First-principles data

Formula	Space group	experiment	Method	Result
NaAgO	I4/mmm, No. 139	-	r²SCAN	energy separation ΔE to the next valence band 0.17 eV
LaCu3Al5	Cmcm, No. 63	-	r²SCAN	heat of formation -0.36 eV/atom
C6H11NO3S	C2	volume = 9.61 Å³/atom (98 K, diffraction)	r2SCAN+rVV10	volume per atom 9.2 Å³/atom
K2SrCr2O8	R-3m, No. 166	-	r²SCAN	energy separation ΔE to the next valence band 0.05 eV
FeP2O7	Cc	-	r2SCAN+U shifted to the HSE06 gap	refractive index at 589 nm for light polarized at 19° to a 1.74; refractive index at 589 nm at 37° to the c axis 2.19; refractive index n_b at 589 nm 2.66
Ca11InSb9	Iba2, No. 45	-	r2SCAN+rVV10	Sb 5p-band center vs. VBM (occupied states) -1.85 eV
LaPt2In2	P2_1/m, No. 11	-	r²SCAN	minimum platinum–indium bond distance d_min 2.74 Å; minimum lanthanum–platinum bond distance d_min 2.88 Å
KAc(CN2)2	I422, No. 97	-	r²SCAN	2p-projected electron count per C site in the occupied bands 1.9; C 2p-band center vs. VBM (occupied states) -4.43 eV; 2p-projected electron count per N site in the occupied bands 3.9; N 2p-band center vs. VBM (occupied states) -2.64 eV
YbCuW2O8	P2/c	-	r²SCAN	reflectance at a wavelength of 450 nm 24 %; reflectance at a wavelength of 550 nm 22 %; reflectance at a wavelength of 633 nm 20 %; reflectance at a wavelength of 650 nm 20 %
HfZrMnFe	F-43m	-	r²SCAN	reflectance at a wavelength of 450 nm 45 %; reflectance at a wavelength of 550 nm 42 %; reflectance at a wavelength of 633 nm 41 %; reflectance at a wavelength of 650 nm 43 %
Ca(NH2SO3)2·4H2O	C2/c, No. 15	-	r2SCAN+rVV10	band gap pressure coefficient 136 meV/GPa; calculated change in band gap per unit volumetric strain -4.11 eV; calculated a_V (lowest direct gap) -4.02 eV; K 30.3 GPa
HfTaAl4	F-43m, No. 216	-	r²SCAN	elastic modulus c11 297 GPa; elastic modulus c12 66.4 GPa; elastic modulus c44 96.1 GPa
TlMnScSe3	Cmcm, No. 63	-	r2SCAN+rVV10	electron density-of-states effective mass 6.0 m_e; 300 K effective density of conduction-band states N_C 3.7e+20 cm⁻³; E(next same-spin CB) − E(lowest CB) 0.00 eV; hole effective mass m_h* 1.0 m_e; effective hole mass for density of states calculations 2.5 m_e; effective density of states at the valence band edge at room temperature 9.7e+19 cm⁻³
K4TcO4	C2/m	-	r²SCAN	antiferromagnetic-to-paramagnetic transition temperature 1.5 K; magnetic transition temperature from mean-field theory (MFT) 2.5 K; paramagnetic Curie temperature θ_p -2.3 K; magnon energy bandwidth 1.3 meV; speed of the fastest magnons 1.1 km s⁻¹; lowest magnon propagation speed 0.26 km s⁻¹
RbSrSiO3(OH)	P2_1, No. 4	-	HSE	calculated band-gap energy 5.74 eV
Zn2(BO3)(OH)	P21	-	r2SCAN + spin-orbit coupling	valence-band spin splitting 2 meV; spin-orbit-induced spin splitting in the conduction band 0.00 meV
Sr2GaUO6	P21/c	-	r2SCAN+U	magnetic moment 0.00 μB per atom
Cu10Al7	C2/m, No. 12	-	r²SCAN	DOS at E_F 0.20 per eV per atom
Nd2Ni2In	P4/mbm, No. 127	-	r²SCAN	unscreened free-electron (Drude) plasma energy 3.63 eV; unscreened plasma energy (minimum over polarisation directions) 3.31 eV; lowest plasmon energy ħω_pl 12.88 eV; plasmonic quality factor −ε_1/ε_2 at 633 nm 0.14; solar energy absorption of an opaque layer 38 %; fraction of daylight transmitted by a 10-nm-thick film 22 %
C4H12I4PtS2	P2_1/c, No. 14	-	r2SCAN+rVV10	calculated band-gap energy 1.27 eV
KH2SeI	Pmma	-	r2SCAN+rVV10	electron effective mass along c 0.34 m_e; electron effective mass along [010] 0.43 m_e; conduction-band effective mass along a 0.47 m_e
Ga6Al	P4/nbm, No. 125	-	r²SCAN	reflectance at a wavelength of 450 nm 85 %; reflectance at a wavelength of 550 nm 85 %; reflectance at a wavelength of 633 nm 85 %; reflectance at a wavelength of 650 nm 85 %
Ca2Pd3AuSn4	P-4m2	-	r²SCAN	ε_2^inter(3 eV) 5.3; ε_2^inter(5 eV) 6.7
NaCuSe3	C2/c, No. 15	-	r²SCAN	average partial charge on sodium by Bader partitioning 0.88 e; average partial charge on copper by Bader partitioning 0.44 e; average partial charge on selenium by Bader partitioning -0.44 e